Simulation summary

GW (G₀W₀@PBE) run on antiperovskite Na3OCl finished: theoretical minimum direct band gap = 4.361 eV
DFT (PBE) run on calcium nitride chloride (Ca2NCl) (space group R-3m), under uniaxial strain of -3% in the [0001] direction finished: theoretical minimum direct band gap = 2.249 eV
MS2 run on titanium orthosilicate (TiSiO4) (space group C2), biaxially strained by +2% in the (001) plane finished: theoretical minimum direct band gap = 4.142 eV
HSE06 hybrid DFT run on cubic boron monoarsenide finished: theoretical minimum direct band gap = 4.184 eV [measured: smallest direct gap = 4.12 eV (zinc blende, 300 K, spectroscopic ellipsometry)]
GW (G₀W₀@PBE) run on ordered Sn0.5Ge0.5Se (space group Pmn21) finished: theoretical minimum direct band gap = 1.093 eV
PW91 run on CdAs2O6 (space group P-31m), +3% biaxial strain in the (0001) plane finished: theoretical minimum direct band gap = 1.772 eV
HSE06@PBE run on YGa2Al3N6 (space group P3m1), (11-20) in-plane biaxial strain of +3%, no out-of-plane cell relaxation finished: theoretical minimum direct band gap = 2.806 eV
HSE06 hybrid DFT run on ordered GeS0.5Te0.5 (space group Cm) finished: theoretical minimum direct band gap = 0.835 eV
HSE06 hybrid DFT run on phosphorus(III) iodide (PI3) (space group R-3), under uniaxial strain of -1% in the [1-100] direction finished: theoretical minimum direct band gap = 2.876 eV
PBE0 run on ordered Sn0.5Si0.5O2 (space group Pnc2), [001], [010] shear strain component = +3.38% finished: theoretical minimum direct band gap = 4.647 eV
HSE06@PBE run on lead metastannate (PbSnO3) (space group R32) finished: theoretical minimum direct band gap = 2.521 eV [measured: PbSnO3 (Fd-3m): band gap = 2.8 eV (powder, UV-vis diffuse reflectance)]
DFT (PBEsol) run on tricopper nitride (Cu3N) (space group Pm-3m), under uniaxial strain of -1.2% in the [001] direction (remark: doubtful: the gap is so narrow that the bands may be crossed or inverted) finished: theoretical minimum direct band gap = 0.569 eV [measured: Cu3N (cubic anti-ReO3, Pm-3m): smallest direct gap = 1.68 eV (film, 300 K, FTIR transmission and reflection)]
DFT (PBE) run on trizinc divanadate (Zn3V2O8) (space group Cmce), (100) in-plane biaxial strain of +2.4%, no out-of-plane cell relaxation finished: theoretical minimum direct band gap = 2.758 eV [measured: unstrained Zn3V2O8 (Cmce): band gap = 2.96 eV (powder, UV-vis absorption edge with integrating sphere)]
HSEsol run on ordered AlIn0.5Ga0.5O3 (space group R3) finished: theoretical minimum direct band gap = 5.072 eV
AM05 run on ordered Ba0.5Sr0.5TiO3 (space group P4/mmm), at 3 gigapascals finished: theoretical minimum direct band gap = 2.052 eV [measured: Ba0.5Sr0.5TiO3 (alloy, Pm-3m): smallest direct gap = 3.96 eV (film, optical transmittance)]
r2SCAN meta-GGA run on SnPt2S2Te3Se, two-dimensional crystal, uniaxially strained by +2.4% along a shortest lattice vector, transverse dimensions unchanged finished: theoretical minimum direct band gap = 1.474 eV